First-principles data

| Crystal | Space group | System | Theory | Remark | Result | experiment |
|---|---|---|---|---|---|---|
| CsAuZnSe2 | Cmme | +1.12% shear strain between [001] and [100] | HSE12 | - | calculated smallest direct gap 3.144 eV | - |
| BaHfSb$_2$O$_8$ | #164 | - | HISS+SOC | - | calculated band gap 5.29 eV | - |
| PtPd2 | P-3m1 | +3% biaxial strain in the (0001) plane, other dimensions held | SevenNet-0 (machine-learned potential) | - | energy relative to the unstrained cell 35.03 meV/atom; mean in-plane stress, positive in tension 10.71 GPa | - |
| BeZnCdTe$_3$ | #9 | - | PBEsol | - | density 5.727 g/cm³; mean distance to the nearest neighbour 2.525 Å; lattice constant a 7.365 Å; lattice constant b 12.90 Å; lattice constant c 7.319 Å; β of the conventional cell 108.2 ° | - |
| rock-salt CaO | Fm-3m | +2% biaxial strain in the (110) plane | BLYP+D3 | without LO-TO splitting | highest zone-center phonon frequency 280 cm⁻¹ | unstrained CaO (Fm-3m): highest zone-centre phonon = 311 cm⁻¹ |
| Ba$_2$OsBiO$_6$ | #148 | - | vdW-DF2 | not the ground state | net magnetic moment 0.30 μB per atom | - |
| Hf2NbTe2 | I4/mmm | - | LDA | - | formation energy -0.62 eV per atom | - |
| Zn6SeTe5 | R3 | - | r2SCAN | - | static dielectric constant 10.2 | - |
| Sr2CuIn3 | Cm | - | PBEsol | - | formation energy -0.37 eV per atom | - |
| HfAuAl | #216 | - | LDA | - | hole mass (harmonic mean over directions) 0.256 m_e; shear modulus (Hill average) 65.97 GPa; Young's modulus (Hill average) 171.7 GPa; elastic constant C11 213.3 GPa; elastic constant C12 109.8 GPa | - |
| NbMo$_2$ | #227 | - | HSE06 | - | density of states within about 0.2 eV of the Fermi level 0.766 states/eV per atom | - |
| TaTi$_4$C$_5$ | #87 | - | HSE12s | - | calculated band gap 0.00 eV | - |